| Formula | Space group | System | Functional | Remark | Result | experimental value |
|---|---|---|---|---|---|---|
| Cr2MnZnF8 | C2/m | neutral F vacancy (next to 1 Cr and 1 Mn), 24-atom cell | HSE06 hybrid DFT | not the ground state | theoretical max. energy gap near EF 1.292 eV; theoretical E_gap (HOMO-LUMO) 1.292 eV; total magnetization of the cell 25 Bohr magnetons; largest local spin magnetic moment μ_spin 4.431 Bohr magnetons | - |
| Mg2Pt6B | P4/mmm | neutral Ar interstitial, 36-atom cell | HSE06 hybrid DFT | - | DOS near EF (about ±0.4 eV) 0.366 states/eV per atom | - |
| Ca3La5Se8 | R-3m | neutral La vacancy (site 3 of 3), 32-atom cell, from the pure elements | WC | doubtful: it includes the strain energy of another functional's geometry | ΔEf 2.18 eV | - |
| Mg-In compound Mg5In | R32 | (10-10) face, 9.5 Å film | HSE06 hybrid DFT | - | DOS near EF (about ±0.2 eV) 0.386 states/eV per atom | - |
| tin tantalum oxide SnTaO3 | C2 | (100) face, 7.7 Å film | HSE12 | - | theoretical minimum direct energy gap 1.328 eV | - |
| MgAl2O4 spinel | Fd-3m | P substituting for O, 1 in 32 | GGA-PBEsol | - | total magnetization of the cell 1 Bohr magnetons; largest local spin magnetic moment μ_spin 0.403 Bohr magnetons | - |
| YPd2Zn4 | P42/mnm | (100) surface, 11.0 Å film | TASK | - | work function Φ 3.71 eV | - |
| CuCN2 | Cmcm | 2D form, 1 layer | rev-vdW-DF2 | - | theoretical VBM–CBM gap 0.00 eV | - |
| ordered Ga0.75Al0.25P | C222_1 | In substituting for Ga (In_Ga) (site 1 of 2), 1 in 12 | DFT-LDA | doubtful: it includes the strain energy of another functional's geometry | substitutional energy 0.42 eV | - |
| barium nickel tin germanide BaNiSnGe2 | I4mm | - | r2SCAN meta-GGA | - | lattice parameter along the a axis 4.622 Å; lattice parameter c 10.35 Å | - |
| Cu2CdGeTe4 | I-42m | - | HSE06+SOC | - | theoretical max. energy gap near EF 0.584 eV; theoretical E_gap (HOMO-LUMO) 0.584 eV | - |
| Ca6ZnAl | C2/m | neutral Zn interstitial, 32-atom cell | DFT-LDA | - | DOS near EF (about ±0.4 eV) 0.896 states/eV per atom | - |
| Sr-In compound Sr3In11 | C2/m | K substituting for Sr (K_Sr) (12-fold site), 1 in 6 | r2SCAN meta-GGA | doubtful: it includes the strain energy of another functional's geometry | substitutional energy 0.99 eV | - |
| Y4Ru2Ag | R-3m | (0001) surface, 7.7 Å film | PET-OMat-S (machine-learned potential) | - | surface energy 0.82 J m-2 | - |
| zirconium copper arsenide Zr4CuAs | P4/mcc | (101) face, 4.1 Å film | N12 | doubtful: it includes the strain energy of another functional's geometry | surface energy 1.77 J m-2 | - |
| cesium copper sulfide CsCu3S2 | P-3m1 | As substituting for S (As_S), 1 in 12 | HSE06 hybrid DFT | - | theoretical max. energy gap near EF 2.315 eV; theoretical E_gap (HOMO-LUMO) 0.000 eV | - |
| tetragonal Y2Ge2O7 | - | - | r2SCAN meta-GGA | - | mean atomic volume 13.1 Å³/atom | volume = 13.02 Å³/atom (diffraction) |
| potassium vanadium bromide K2VBr6 | C2/m | (001) face, 11.8 Å film | HSE06 hybrid DFT | - | magnetic moment 0.11 Bohr magnetons per atom | - |
| Rb-Na-Au-Bi compound RbNa2Au3Bi2 | R-3m | - | GGA-PBEsol | - | mean atomic volume 27.0 Å³/atom | - |
| NdY3S6 | P21/m | - | HSE06 hybrid DFT | - | theoretical VBM–CBM gap 1.73 eV | - |
| Rb2PtH4 | P42/mnm | neutral Rb vacancy, 56-atom cell, from the pure elements | GGA-PBEsol | - | ΔEf 3.89 eV | - |
| Pd-Sn compound PdSn | P6_3/mmc | (10-10) face, 14.1 Å film | HSE06 hybrid DFT | - | DOS near EF (about ±0.2 eV) 0.455 states/eV per atom | - |
| SrAu3Ag2 | P6/mmm | - | r2SCAN meta-GGA | - | lattice parameter along the a axis 5.645 Å; lattice parameter c 4.629 Å | - |
| Ta-W-Au compound Ta5WAu2 | P-4m2 | - | HSE12 | - | DOS near EF (about ±0.4 eV) 0.775 states/eV per atom | - |